Simulation summary

When Ga6Hf5 (#65) is calculated with PET-MAD-S 1.6 (machine-learned potential), the lowest optical phonon frequency at Γ (imaginary shown as negative) is 51.30 cm^-1.
When Ti3TaCo4Ge4 (Pmm2) is calculated with MACE-MPA-0 (machine-learned potential), the bulk modulus K is 146 GPa.
When CuNi2 (#164) (biaxial ε∥ = -1.5%, (0001) plane) is calculated with PBEsol, the lattice parameter along the a axis is 2.428 angstrom, the lattice parameter c is 6.131 angstrom, the theoretical density is 9.597 g cm⁻³, the nearest-neighbor distance averaged over all atoms is 2.428 angstrom, the d_min(Ni–first shell) is 2.428 angstrom and the longest Ni bond length in the first coordination shell is 2.497 angstrom.
We ran v2-sregTM on Sn3S4Te2 (P3m1) and found that its average DOS within approximately ±0.2 eV of the Fermi level is 0.239 states/eV per atom.
We ran r2SCAN on Ag3GeS4 (#31) (uniaxial [001] strain of +2%) and found that its computed energy gap is 0.00 eV.
When Bi6O8Se (#148) is calculated with HSE06, the computed lowest direct band-gap energy E_dir is 2.967 eV and the median of the optical transition energies is 5.774 eV.
When Cd5HgS3Te3 (Cm) (-1.6% biaxial strain in the (001) plane) is calculated with HSE06, the computed lowest direct band-gap energy E_dir is 1.058 eV, the strain energy per atom is 3.490 meV atom⁻¹ and the mean biaxial stress (tension positive) is -1.071 GPa.
When C10H8Cl2AgI2N2 (#2) (biaxial ε∥ = -1.2%, (001) plane) is calculated with r2SCAN+D3(BJ), the average DOS within approximately ±0.4 eV of the Fermi level is 0.110 states/eV per atom, the strain energy per atom is 0.292 meV atom⁻¹ and the mean biaxial stress (tension positive) is -0.284 GPa.
When SnTe2Zn (#156) is calculated with r2SCAN+D3(BJ), the bulk modulus K is 25 GPa.
We ran r2SCAN on Fe3B (Pnma) (+0.5% uniaxial strain along [001]) and found that its average DOS within approximately ±0.4 eV of the Fermi level is 0.557 states/eV per atom, its spin polarization around the Fermi energy is -45.93 % and its largest on-site spin moment is 2.574 μB.
We ran SOGGA on MnNi6Sn (#123) and found that its magnetization M is 0.60 μ_B/atom.
We ran PET-MAD-S 1.6 (machine-learned potential) on Rh12V3Zr (#229) (remark: without LO-TO splitting) and found that its highest-frequency Γ mode without LO–TO splitting is 252 cm^-1.
As measured, Fe2N (Pbcn) has an ordered moment of 0.06 μB (for Fe, average moment per Fe). When Fe2N (Pbcn) is calculated with PBEsol, the average DOS within approximately ±0.4 eV of the Fermi level is 1.022 states/eV per atom, the spin polarization around the Fermi energy is -47.23 %, the largest on-site spin moment is 1.398 μB and the energy difference ΔE with respect to the P-31m phase is -2.26 meV atom⁻¹.
We ran HSE06 on ScCuTe2 (R-3m) and found that its elastic stiffness constant C33 is 93.05 GPa, its elastic stiffness constant C44 is 5.31 GPa and its polycrystalline Poisson's ratio ν (Hill average) is 0.385.
We ran evGW@r2SCAN on BiSbSe3 (P21/m) and found that its computed energy gap is 0.86 eV.
When DyLi3 (#225) is calculated with MACE-MPA-0 (machine-learned potential), the formation energy from the elements is 0.22 eV per atom.